DFT results

formula  space group  theory  remark  volume [Å³ per atom]  measured
SrCaAu2Ga2  P-3m1  DFT (r2SCAN)  -  23.2  -
monoclinic CoCu2Al  C2/m, No. 12  DFT (PBEsol)  -  11.6  -
NiAs-type AlAs  P6_3/mmc, No. 194  OFR2  -  18.0  AlAs (F-43m): volume 22.67 Å³/atom (diffraction)
orthorhombic NaO  Immm, No. 71  MACE-MPA-0 (machine-learned potential)  -  14.1  NaO (P-62m): volume 12.48 Å³/atom (diffraction)
monoclinic TaNbSnO6  C2, No. 5  DFT (r2SCAN)  -  13.0  -
tetragonal Mg2Pd4Pt2B  I4/mmm, No. 139  PET-OMat-S (machine-learned potential)  -  14.9  -
trigonal Nb4IrRhAl6  P-3m1, No. 164  DFT (r2SCAN)  -  15.4  -
triclinic Pb2SnMgTeS3  P-1, No. 2  hybrid DFT (HSE06)  -  26.2  -
monoclinic La3YAu4Ge4  C2/m, No. 12  DFT (PBEsol)  -  22.5  -
monoclinic Zr2Co2Ga  C2/m, No. 12  DFT (PBEsol)  doubtful: it relaxed to a cell whose proportions differ from the given one's by over 8%  15.4  -
tetragonal NiO  P4_2/mmc, No. 131  hybrid DFT (HSE06)  -  9.7  NiO (Fm-3m): volume 9.08 Å³/atom (diffraction)
cubic KI  Fm-3m, No. 225  PET-OMAD-S (machine-learned potential)  -  43.0  volume 43.78 Å³/atom (diffraction)